DFT results

Compound & Space group & Case & measured & Functional & Remark & Result \\
\hline
monoclinic Cu2GeS3 & Cc & +1% biaxial strain in the (001) plane & - & CHGNet 0.3.0 (machine-learned potential) & - & mean atomic volume 18.8 Å3/atom \\
trigonal Hf$_{3}$S$_{4}$Se$_{2}$ & No. 164 & +1.5% (0001) biaxial strain & - & HSE06@PBE & - & calculated band gap E$_{g}$ 1.55 eV \\
monoclinic HfTi$_{3}$Si$_{4}$ & No. 11 & P21/m site ordering, fraction of unlike pairs = 40% & - & MACE-MPA-0 (machine-learned potential) & - & mean atomic volume 15.4 Å3/atom \\
Sc$_{2}$Te$_{3}$ & - & isolated sheet & - & PBEsol & - & average in-plane Young's modulus of the sheet 66.25 N/m \\
rhombohedral K$_{4}$BePAs & No. 160 & shear strain of +2.25% between the [1-100] and [0001] directions & - & RPBE+D3 & doubtful & m$_{h}$* (harmonic average over directions) 2.835 m₀ \\
trigonal GeTaCSn & No. 156 & - & - & PBE & doubtful: it includes the strain energy of another functional's geometry & ΔH$_{f}$ 0.74 eV per atom \\
orthorhombic SnWO$_{5}$ & No. 26 & +2% (100) biaxial strain & - & PBE & - & mean atomic volume 17.3 Å3/atom \\
orthorhombic Ti$_{2}$Sn$_{3}$O$_{10}$ & No. 65 & - & - & rigid-ion Morse (force field) & - & mean atomic volume 11.3 Å3/atom \\
monoclinic PtPdTe$_{2}$S$_{2}$ & No. 6 & +0.8% (001) biaxial strain & - & rev-vdW-DF2 & - & N(E) within ~0.2 eV of E$_{F}$ 0.371 states/eV per atom; strain energy 0.865 meV/atom; average in-plane stress (tensile positive) 0.859 GPa \\
wurtzite InP & P63mc & - & InP (F-43m): shear modulus 34.3 GPa (isotropic average of measured elastic constants); InP (zincblende, F-43m): Young's modulus 93.8 GPa (isotropic polycrystal average) & PBE & - & polycrystalline shear modulus in the Voigt-Reuss-Hill approximation 31.03 GPa; isotropic Young's modulus in the Voigt–Reuss–Hill (VRH) scheme 79.29 GPa; C$_{11}$ 104.4 GPa; C$_{12}$ 42.32 GPa; C$_{13}$ 30.44 GPa \\
InGa3TeSe3 & P3m1 & - & - & PBE & - & calculated band gap E$_{g}$ 0.00 eV \\
monoclinic ScInN$_{2}$ & No. 12 & - & - & PET-MAD-S 1.6+D3(BJ) (machine-learned potential) & without LO-TO splitting & highest phonon wavenumber at q = 0 (without LO–TO splitting) 636 cm^-1 \\